Simulation summary

| Compound | Space group | System | experimental value | Theory | Remark | Volume [Å³ per atom] |
|---|---|---|---|---|---|---|
| c-Zr3N4 | I-43d | - | volume 10.94 Å³/atom (diffraction) | PBEsol | - | 10.8 |
| Fe1 Na1 S2 | C2/m, No. 12 | - | Fe1 Na1 S2 (I222): volume 22.84 Å³/atom (diffraction) | r2SCAN | not the ground state; doubtful | 19.1 |
| K2SrCd2S4 | C2/m | - | - | r2SCAN | - | 27.7 |
| Al1 Ga1 N2 | Pmn21, No. 31 | -4.5% biaxial strain in the (001) plane | - | r2SCAN | - | 10.2 |
| Ge2 Ni2 Pd1 W1 | P4mm, No. 99 | - | - | HSE06 | - | 13.5 |
| Co1 Cu1 La1 Li1 | C2, No. 5 | - | - | vdW-DF3-opt2 | - | 18.5 |
| Ag1 Al5 | Pmmm, No. 47 | - | - | EAM (force field) | - | 16.7 |
| Fe1 Pd2 Ru1 Ti8 | I4/mmm, No. 139 | - | - | MACE-MPA-0 (machine-learned potential) | - | 15.5 |
| Cr7 Mo1 | I4/mmm, No. 139 | +2% biaxial strain in the (001) plane | - | r2SCAN | - | 12.3 |
| Pb1 Si5 | C2/m, No. 12 | -1.2% biaxial strain in the (001) plane | - | HSE06 | - | 22.4 |
| AlCoRuNi | Pmmm | - | - | MS-PBEl | - | 12.4 |
| Cu4 Si2 Zr3 | P-62m, No. 189 | - | volume 15.55 Å³/atom (diffraction) | HSE06 | - | 15.5 |
| Al2 Ca1 F2 O8 Si2 Sr1 | C2, No. 5 | - | - | r2SCAN | - | 11.1 |
| Ba1 Pt1 Sn2 | R-3m, No. 166 | - | - | PBEsol | - | 27.5 |
| ScSbNi2O6 | R3 | -1.5% biaxial strain in the (11-20) plane | - | PBEsol | not the ground state | 10.5 |
| BaAgZn2 | Fm-3m | - | - | r2SCAN | - | 24.2 |